- W8Sc7FeSr16O48 (P-1): r2SCAN+U (remark: the magnetic order is undecided) maximum magnetic moment on an individual atom 3.42 Bohr magnetons, μ_0M_s 0.01 T, abs(P(EF)) 100 %, energy gain of the FM state over the most stable alternative spin configuration -3 meV per magnetic atom
- Ba8CoNb6O24 (P-3m1): r2SCAN (remark: the magnetic order is undecided) maximum magnetic moment on an individual atom 2.61 Bohr magnetons, μ_0M_s 0.06 T, energy gain of the FM state over the most stable alternative spin configuration 0.0 meV per magnetic atom
- LaMg3Mn2O8 (Amm2): r2SCAN (remark: the magnetic order is undecided) maximum magnetic moment on an individual atom 2.90 Bohr magnetons, μ_0M_s 0.52 T, abs(P(EF)) 100 %, energy gain of the FM state over the most stable alternative spin configuration 1 meV per magnetic atom
- RuCa2O4 (P21/c): r2SCAN maximum magnetic moment on an individual atom 1.12 Bohr magnetons, μ_0M_s 0.27 T, abs(P(EF)) 100 %, energy gain of the FM state over the most stable alternative spin configuration 6 meV per magnetic atom [observed: RuCa2O4 (S-Pbca (insulating)): ordered moment 1.3 μB (for Ru, neutron powder diffraction)]
- AuSi15C16 (I-43m): r2SCAN maximum magnetic moment on an individual atom 0.33 Bohr magnetons, μ_0M_s 0.00 T, energy gain of the FM state over the most stable alternative spin configuration -34 meV per magnetic atom
- TiYP (P4/nmm): r2SCAN+rVV10 maximum magnetic moment on an individual atom 0.18 Bohr magnetons, μ_0M_s 0.11 T, abs(P(EF)) 5 %, energy gain of the FM state over the most stable alternative spin configuration 7 meV per magnetic atom
- VLiSiO4 (Pnma): r2SCAN+U (remark: the magnetic order is undecided) maximum magnetic moment on an individual atom 1.56 Bohr magnetons, μ_0M_s 0.34 T, energy gain of the FM state over the most stable alternative spin configuration 0.0 meV per magnetic atom
- Sn2FeHf4 (I4/mcm): r2SCAN maximum magnetic moment on an individual atom 1.77 Bohr magnetons, μ_0M_s 0.00 T, abs(P(EF)) 17 %, energy gain of the FM state over the most stable alternative spin configuration 17 meV per magnetic atom
- MnZrGe (Pnma): r2SCAN maximum magnetic moment on an individual atom 3.47 Bohr magnetons, μ_0M_s 0.00 T, abs(P(EF)) 0.00 %, energy gain of the FM state over the most stable alternative spin configuration -47 meV per magnetic atom
- Sn3Y5 (P63/mcm): r2SCAN+rVV10 (remark: the magnetic order is undecided) maximum magnetic moment on an individual atom 0.03 Bohr magnetons, μ_0M_s 0.01 T, abs(P(EF)) 0.00 %, energy gain of the FM state over the most stable alternative spin configuration 0.0 meV per magnetic atom
- ReTi7Pb8O24 (Pm-3m): HSE06 maximum magnetic moment on an individual atom 1.33 Bohr magnetons, μ_0M_s 0.00 T
- Al18In17VP36 (Pm): PBEsol (remark: the magnetic order is undecided) maximum magnetic moment on an individual atom 1.55 Bohr magnetons, μ_0M_s 0.01 T, energy gain of the FM state over the most stable alternative spin configuration -1 meV per magnetic atom
- layered FeLiO2 (R-3m): r2SCAN+U maximum magnetic moment on an individual atom 4.00 Bohr magnetons, μ_0M_s 0.00 T, energy gain of the FM state over the most stable alternative spin configuration -3 meV per magnetic atom [observed: FeLiO2 (tetragonal, I41/amd): ordered moment 4.5 μB (for Fe, 77 K)]
- MnCeSr2O6 (P21/c): r2SCAN maximum magnetic moment on an individual atom 2.53 Bohr magnetons, μ_0M_s 0.00 T, energy gain of the FM state over the most stable alternative spin configuration -8 meV per magnetic atom
- Hf3TiV8 (Cm): r2SCAN (remark: the magnetic order is undecided) maximum magnetic moment on an individual atom 1.11 Bohr magnetons, μ_0M_s 0.24 T, abs(P(EF)) 11 %
- Bi16MnSn15O56 (P-1): r2SCAN (remark: the magnetic order is undecided) maximum magnetic moment on an individual atom 2.55 Bohr magnetons, μ_0M_s 0.03 T